First-principles data

## NiGe (space group P2_13), lattice parameters set to NiSi values
HSE results
remark: without LO-TO splitting
highest phonon wavenumber at q = 0 (without LO–TO splitting): 320 cm^-1

## In4PAsSb2 (space group R3m)
r2SCAN+rVV10+SOC results
V/N: 30.6 Å3/atom

## Cd2SSe (space group I4_1/amd), at a pressure of 2 GPa
HSE results
V/N: 21.1 Å3/atom

## Ni4AlCa (space group F-43m)
GGA-PBEsol results
density of states within about 0.2 eV of the Fermi energy: 0.751 states/eV per atom
arithmetic mean of the Voigt and Reuss shear moduli: 52.07 GPa
VRH Young's modulus: 139.0 GPa
elastic constant C11: 197.8 GPa
elastic constant C12: 110.8 GPa
elastic constant C44: 58.71 GPa

## HgAg2Br2I2 (space group P1), biaxial ε∥ = +0.75%, (010) plane
AM05 results
strain energy: 0.174 meV/atom
mean in-plane stress (negative in compression): 0.106 GPa

## RuAgO3 (space group Pmmm)
r²SCAN results
unit-cell parameter a: 3.074 Å
unit-cell parameter b: 3.636 Å
lattice constant c: 5.347 Å
density ρ: 7.140 g/cc
average nearest-neighbor distance: 1.990 Å

## GaAlSc2N4 (space group C2/m)
r²SCAN results
remark: doubtful
electron band mass: 0.46 m0

## Sc3Mg5 (space group I4/mmm)
rev-vdW-DF2 results
density of states within about 0.2 eV of the Fermi energy: 0.924 states/eV per atom

## WLaN3 (space group P2_1/m)
r²SCAN results
density ρ: 7.207 g/cc
average nearest-neighbor distance: 1.987 Å
unit-cell parameter a: 5.836 Å
unit-cell parameter b: 3.931 Å
lattice constant c: 7.735 Å
β (conventional cell): 108.7 degrees

## PdRb2F3Cl (space group Amm2), [001], [010] shear strain component = +4.5%
r²SCAN results
softest optical mode frequency at q = 0 (negative if unstable): 67.07 cm^-1

## Pd3Hf (space group Pm-3m)
HSEsol results
density of states within about 0.2 eV of the Fermi energy: 0.105 states/eV per atom

## Ti2N2O (space group I4/mmm), lattice parameters set to Zr2N2O values
HSE results
computed band gap: 1.86 eV

## Ga2Pt4YCa (space group P-6m2)
r²SCAN results
density of states within about 0.2 eV of the Fermi energy: 0.435 states/eV per atom

## beta-cristobalite SiO2 (space group I-42d), [110], [001] shear strain component = +3.6%
r²SCAN results
remark: doubtful: two programs disagree under PBEsol
lattice thermal conductivity κL along c at room temperature: 10.43 W/m-K
measured: unstrained SiO2 (phase not stated): thermal conductivity 10.4 W/(m K) (single crystal, along c, 300 K)

## Co2YBGe (space group I4mm)
GGA-PBEsol results
softest optical mode frequency at q = 0 (negative if unstable): 176.1 cm^-1
basal-plane ρe-ph at room temperature: 23.04 μΩ-cm
phonon resistivity ρph parallel to c at room temperature: 8.009 μΩ-cm
λep: 0.257
electronic mean free path at room temperature: 8.692 nm

## InTl2H3F6 (space group C2/m)
r²SCAN results
hole effective mass mh* harmonically averaged over directions: 2.711 m0
highest zone-center phonon frequency of the computed cell: 1249 cm^-1

## PtMgAs (space group F-43m)
AM05 results
B0: 110 GPa

## Sr2CN2F2 (space group P-3m1)
optB88-vdW results
softest optical mode frequency at q = 0 (negative if unstable): 68.10 cm^-1

## CuIrRu (space group P4/nmm)
GGA-PBEsol results
V/N: 13.0 Å3/atom

## wurtzite BN, -4.5% uniaxial deformation along [11-20]
G0W0+BSE results
BSE refractive index at 589 nm: 2.187
measured: unstrained BN (phase not stated): refractive index 2.117 (at 589 nm, cation coordination 4, mean if anisotropic)

## InGaTeS2 (space group Cmc21)
r2SCAN+D3(BJ) results
heat of formation: -0.71 eV/atom

## Au3Rb2CsP2 (space group R-3m)
evGW0@r2SCAN results
computed direct band gap: 1.965 eV

## Ca2CN2F2 (space group P-3m1)
GGA-PBEsol results
B0: 80 GPa

## GaInAg2Te4 (space group I-42m)
WC results
V/N: 31.3 Å3/atom

## Ni2B (space group P-62m)
HSE results
density of states within about 0.2 eV of the Fermi energy: 0.398 states/eV per atom

## In3Bi2 (space group P-3m1), on the lattice of In3Sb2
HSE results
remark: without LO-TO splitting
highest phonon wavenumber at q = 0 (without LO–TO splitting): 112 cm^-1

## Tl4CdSb4Se (space group R3m)
HSE results
computed band gap: 0.00 eV

## delafossite CuGaO2 (space group R-3m), at 10 GPa
r²SCAN results
volume strain εV: -5.234 %

## Zr2Se (space group P6_3/mmc), biaxial ε∥ = +1.5%, (11-20) plane
DFT-LDA results
V/N: 21.1 Å3/atom
measured: unstrained Zr2Se (Pnnm): volume 19.91 Å³/atom (diffraction)

## Y4SbAs3 (space group Pm-3m)
vdW-DF-C09 results
heat of formation: -1.53 eV/atom

## Cd2Sn2AsBiSb2 (space group C2)
HSE12s results
computed band gap: 0.00 eV

## hexagonal-diamond Ge, +1% uniaxial deformation along [1-100]
Tersoff (force field) results
softest optical mode frequency at q = 0 (negative if unstable): 109.6 cm^-1